Calculated properties

sodium copper phosphide (Na₂CuP) (Cmcm, no. 63)
functional: HSE06
computed smallest direct gap: 1.466 eV

gallium aluminum nitride (Ga₂AlN₃) (P3m1, no. 156)
functional: GW (G₀W₀@PBE)
computed smallest direct gap: 3.631 eV
expt.: Ga2AlN3 (alloy, P63mc): band gap = 4.09 eV (film, photoluminescence peak)

lead gallium tantalum nitride (Pb₂GaTaN₄) (P4mm, no. 99)
functional: PBEsol
computed smallest direct gap: 0.782 eV

Pb2P2S7 (C2), -1% uniaxial strain along [001]
functional: PBEsol
computed smallest direct gap: 1.863 eV

ordered In₀.₂₅Al₀.₇₅N (P3m1, no. 156), at p = 10 GPa
functional: GW (G₀W₀@PBE)
computed smallest direct gap: 2.752 eV

aluminum gallium arsenide (Al₂GaAs₃) (I-4m2, no. 119), (110) biaxial strain, ε = +1%
functional: LDA
computed smallest direct gap: 1.156 eV

cubic AlLaO₃, -3% axial strain in the [111] direction
functional: GW (G₀W₀@PBE)
computed smallest direct gap: 4.575 eV
expt.: unstrained AlLaO3 (R-3c): band gap = 5.6 eV (single crystal, optical measurement)

2H-WTe2 (P63/mmc)
functional: rev-vdW-DF2
computed smallest direct gap: 1.004 eV

scandium aluminum oxide (ScAlO₃) (R32, no. 155), (10-10) biaxial strain, ε = +0.75%
functional: LAK
computed smallest direct gap: 5.237 eV

β-HGaO2 (Pmn21), at 10 GPa
functional: PBE
computed smallest direct gap: 3.586 eV
expt.: HGaO2 (Pnma): band gap = 5.27 eV (film)

indium gallium aluminum oxide (In₂GaAlO₆) (Cm, no. 8), (001) plane strained biaxially by -3%, remaining dimensions unchanged
functional: LDA
computed smallest direct gap: 2.072 eV

GeSi2N4 (I-42d)
functional: PBE0
computed smallest direct gap: 5.449 eV

YAlBN3 (P3m1)
functional: vdW-DF-C09
computed smallest direct gap: 1.836 eV

ordered Mg₀.₅Zn₀.₅O (Pmn2₁, no. 31), (001) biaxial strain, ε = -2%
functional: PBEsol
computed smallest direct gap: 1.742 eV
expt.: Mg0.5Zn0.5O (alloy, P63mc): band gap = 4.5 eV (film)

In2Ga2Se3Te (P3m1)
functional: HSE06
computed smallest direct gap: 0.643 eV

Si₃C₅ (Cm, no. 8)
functional: HSE06@PBE
remark: doubtful: the step to a band edge, which was taken from another method's bands, may not hold here
computed smallest direct gap: 1.134 eV

GeSb₂Te₄, atomically thin sheet
functional: PBEsol
computed smallest direct gap: 0.534 eV

GeHf₃O₈ (C2, no. 5), +2.25% shear deformation between [001] and [010]
functional: HSE06
computed smallest direct gap: 6.015 eV

Sc₂SSeTe, atomically thin sheet
functional: PBE
computed smallest direct gap: 1.336 eV

lithium vanadium niobium oxide (Li₂VNbO₆) (P4/m, no. 83), cell parameters taken from Li₂TaNbO₆
functional: PBE
computed smallest direct gap: 0.753 eV

ordered AlAs₀.₅Sb₀.₅ (R3m, no. 160)
functional: PBE0
computed smallest direct gap: 1.721 eV

ordered Sn₀.₅Ge₂.₅N₄ (R-3m, no. 166), uniaxially strained by +2% along [1-100], zero transverse strain
functional: HSE06@PBE
computed smallest direct gap: 1.931 eV

zinc oxide (ZnO) (F-43m, no. 216)
functional: GW (G₀W₀@PBE)
computed smallest direct gap: 1.657 eV
expt.: band gap = 3.27 eV (zinc blende)

rock-salt MgSe (Fm-3m, no. 225)
functional: HSE06@PBE
computed smallest direct gap: 3.370 eV
expt.: MgSe (zinc blende, F-43m): band gap = 4.05 eV (300 K)